{"compound": "Ca1 Se2", "space_group": "I4/mmm", "system": "under uniaxial strain of +3% in the [001] direction", "method": "PET-MAD-S 1.6+D3(BJ) (machine-learned potential)", "average volume per atom [A^3/atom]": 26.8}
{"compound": "2H-WSe2", "system": "at p = 6 GPa", "method": "rev-vdW-DF2", "lattice parameter a [Å]": 3.243, "c-axis lattice parameter [Å]": 12.38, "ρ [g/cm³]": 10.07, "mean nearest-neighbour distance [Å]": 2.523, "shortest Se–X distance (X in the first shell) [Å]": 2.523, "longest Se–neighbour distance in the first coordination sphere [Å]": 2.523, "experimental value": "WSe2 (P63/mmc) at ambient pressure: a = 3.277, c = 12.947 Å (X-ray diffraction); WSe2 (hexagonal, P63/mmc) at ambient pressure: density = 9.2 g/cm³ (298 K)"}
{"compound": "Y2GaAl3N6", "space_group": "Cm", "method": "MACE-MPA-0+D3(BJ) (machine-learned potential)", "minimum optical phonon frequency ω_min at the Γ point (imaginary modes negative) [cm-1]": 86.20}
{"compound": "wurtzite AlAs", "space_group": "P6_3mc", "system": "(0001)-plane biaxial strain: +1%", "method": "revPBE+D3(BJ)", "remark": "without LO-TO splitting", "highest optical phonon frequency at Γ [cm-1]": 372, "experimental value": "unstrained AlAs (zinc blende, F-43m): highest zone-centre phonon = 363 cm⁻¹ (Raman)"}
{"compound": "Al1 Fe1 N2 O8", "space_group": "C2", "method": "DFT-PBE", "average volume per atom [A^3/atom]": 11.3}
{"compound": "Fe1 Mn1 Ni4 Pt2", "space_group": "P-4m2", "method": "PET-OMat-S (machine-learned potential)", "average volume per atom [A^3/atom]": 12.5}
{"compound": "Ge1 Ir1 Pd1", "space_group": "P6_3/mmc", "system": "at p = 16 GPa", "method": "DFT-PBE", "average DOS within approximately ±0.2 eV of the Fermi level [states/eV per atom]": 0.488}
{"compound": "ordered LaTa0.5Nb0.5O4", "space_group": "P2", "system": "under uniaxial strain of -1% in the [001] direction", "method": "DFT-PBEsol", "calculated min. direct gap [eV]": 3.707}
{"compound": "LiMnSeTe", "space_group": "Cm", "method": "LAK", "average DOS within approximately ±0.4 eV of the Fermi level [states/eV per atom]": 0.155, "largest single-site spin moment (m_max) [μB]": 4.185}
{"compound": "Ge4 Ni2 Pd1 Pt1", "space_group": "Pm", "system": "+2.25% equibiaxial strain in (001), other strain components zero", "method": "DFT-PBEsol", "average DOS within approximately ±0.2 eV of the Fermi level [states/eV per atom]": 0.317, "ΔE vs. the undeformed cell [meV per atom]": 14.90, "average in-plane stress (tensile positive) [GPa]": 6.987}
{"compound": "BCT-ZnO", "system": "(001)-plane biaxial strain: +3%", "method": "DFT-PBEsol", "strain component in the direction normal to (001) [%]": -3.017}
{"compound": "Nb1 S1 Se1", "system": "sheet, +3% equibiaxial in-plane strain", "method": "DFT-PBE", "average DOS within approximately ±0.2 eV of the Fermi level [states/eV per atom]": 1.035, "ΔE vs. the undeformed cell [meV per atom]": 23.48, "average in-plane stress (tensile positive) [N/m]": 3.446}